{"formula": "ZrAl2O5", "sg": "Cmcm, orthorhombic", "case": "(001) in-plane biaxial strain of +0.5%", "xc": "GGA-PBEsol", "static dielectric constant κ": 27.6}
{"formula": "SnBi2SrO6", "sg": "R3, rhombohedral", "case": "pressure: 4 GPa", "xc": "r²SCAN", "static dielectric constant κ": 37.2}
{"formula": "SnSr2O4", "sg": "Cmce, orthorhombic", "xc": "LDA+U", "static dielectric constant κ": 20.7}
{"formula": "GaAlB2N4", "sg": "Pm", "xc": "GGA-PBEsol", "static dielectric constant κ": 10.2}
{"formula": "Zn2GeO4", "sg": "I-42d, tetragonal", "case": "pressure: 9 GPa", "xc": "r²SCAN+D3(BJ)-ATM", "static dielectric constant κ": 11.9, "measured": "Zn2GeO4 (R-3) at ambient pressure: static permittivity = 7.02 (polycrystal, infrared dispersion analysis)"}
{"formula": "MgK2GeS4", "sg": "I-42m, tetragonal", "xc": "GGA-PBEsol", "static dielectric constant κ": 8.1}
{"formula": "MgGeAs2O8", "sg": "C2/m", "xc": "GGA-PBEsol", "static dielectric constant κ": 10.1}
{"formula": "Na2PbI4", "sg": "Cmmm", "case": "-2.4% biaxial strain in the (001) plane", "xc": "GGA-PBEsol", "static dielectric constant κ": 10.3}
{"formula": "Cs2ZrCl6", "sg": "P-3m1", "xc": "GGA-PBEsol", "static dielectric constant κ": 8.2}
{"formula": "YRbS2", "sg": "R-3m, rhombohedral", "xc": "r²SCAN", "static dielectric constant κ": 10.9}
{"formula": "Ba2HFCl2", "sg": "P-4m2", "xc": "r²SCAN", "static dielectric constant κ": 8.4}
{"formula": "Sr2GeSe4", "sg": "Ama2, orthorhombic", "case": "(001) in-plane biaxial strain of -0.75%", "xc": "GGA-PBEsol", "static dielectric constant κ": 12.3}
{"formula": "NbFr2SeCl5", "sg": "I4mm, tetragonal", "case": "under uniaxial strain of -1.5% in the [001] direction", "xc": "r²SCAN", "static dielectric constant κ": 6.4}
{"formula": "NbCuO3", "sg": "C2/m, monoclinic", "case": "(001) in-plane biaxial strain of +2.4%", "xc": "r²SCAN", "remark": "doubtful", "static dielectric constant κ": 18.3}
{"formula": "B3N2P", "sg": "I-4m2, tetragonal", "xc": "GAM", "static dielectric constant κ": 9.7}
{"formula": "Be2SrP2", "sg": "I4/mmm, tetragonal", "xc": "GGA-PBEsol", "remark": "doubtful", "static dielectric constant κ": 26.2}
{"formula": "Na3Fr2Br5", "sg": "C2/m, monoclinic", "xc": "r²SCAN", "static dielectric constant κ": 6.3}
{"formula": "MgSr2Te3", "sg": "P-3m1, trigonal", "xc": "GGA-PBEsol", "static dielectric constant κ": 14.4}
{"formula": "TiPbO3", "sg": "P21/m, monoclinic", "case": "+3% biaxial strain in (100), no Poisson relaxation", "xc": "r²SCAN", "static dielectric constant κ": 32.0, "measured": "unstrained TiPbO3 (P4mm): static permittivity = 200 (ceramic, approximate)"}
{"formula": "SnGe4O9", "sg": "C2, monoclinic", "xc": "r²SCAN", "static dielectric constant κ": 19.4}
{"formula": "AlGaIn2Sb2P2", "sg": "P1, triclinic", "xc": "r²SCAN", "remark": "doubtful", "static dielectric constant κ": 13.8}
{"formula": "ZnBaOS", "sg": "P63mc, hexagonal", "xc": "r²SCAN", "static dielectric constant κ": 11.7}
{"formula": "AuRb2Cs3Sb2", "sg": "R-3m, rhombohedral", "xc": "r²SCAN", "static dielectric constant κ": 12.3}
{"formula": "Sr2KTl3O4", "sg": "Cm", "xc": "r²SCAN+D3(BJ)", "static dielectric constant κ": 15.9}